Within DFT (PBE), monoclinic N2S3Sm4 (C2/m) (remark: 4f moments left out) is found to have a net magnetization of 0.00 Bohr magnetons per atom.
tetragonal Li9Sm3Zn4 (P4/mmm) was studied in DFT (PBEsol), where its formation enthalpy equals -0.12 eV per atom.
monoclinic LiMnS2 (C2/m) was studied in r2SCAN meta-GGA, where its net magnetization equals 0.00 Bohr magnetons per atom.
Within HSE06 hybrid DFT, BaFe2O4 (P6322) is found to have a calculated minimum direct energy gap of 4.83 eV, a calculated density of 4.55 g/cc and a decomposition energy (negative if stable) of 17 meV/atom. Experimentally, BaFe2O4 (hexagonal, P63/mmc) has a density of 4.78 g/cm³ (298 K, X-ray).
Within DFT (PBE), tetragonal Ir2LaSi6U (P4mm) is found to have a calculated density of 8.75 g/cc, a decomposition energy (negative if stable) of 23 meV/atom, a cohesive energy (E_coh) of 5.95 eV per atom and a Fermi-level density of states of 0.72 per eV per atom.
rocksalt stannous sulfide (Fm-3m) was studied in DFT (PBE), where its formation enthalpy equals -0.41 eV per atom. When SnS (Pnma) is measured, the formation enthalpy is -0.518 eV/atom (298 K).
Within r2SCAN meta-GGA, cubic cesium silicofluoride (Fm-3m) is found to have a V/N of 19.5 Å³ per atom. Experimentally, it has a volume of 19.52 Å³/atom (diffraction).
monoclinic Ag2Fe4S7 (C2) was studied in r2SCAN meta-GGA, where its calculated density equals 4.01 g/cc, its decomposition energy (negative if stable) equals 29 meV/atom and its cohesive energy (E_coh) equals 3.92 eV per atom.
Within r2SCANh, Na3GaGeO5 (P212121) is found to have a calculated minimum direct energy gap of 4.35 eV, a calculated density of 3.60 g/cc and a decomposition energy (negative if stable) of 9 meV/atom.
Within PBE+U linear response, mean field, orthorhombic FeGaMnO4 (Imma) (transition: Curie) is found to have a mean-field Curie temperature from linear-response theory of 764 K.
Within r2SCAN meta-GGA, monoclinic BCl3Eu3N2 (C2) is found to have a V/N of 22.7 Å³ per atom.
Within r2SCAN+rVV10, Ag2HgSnSe4 (Pc) is found to have a V/N of 27.7 Å³ per atom. As measured, Ag2HgSnSe4 (Pmn21) has a volume of 27.13 Å³/atom (diffraction).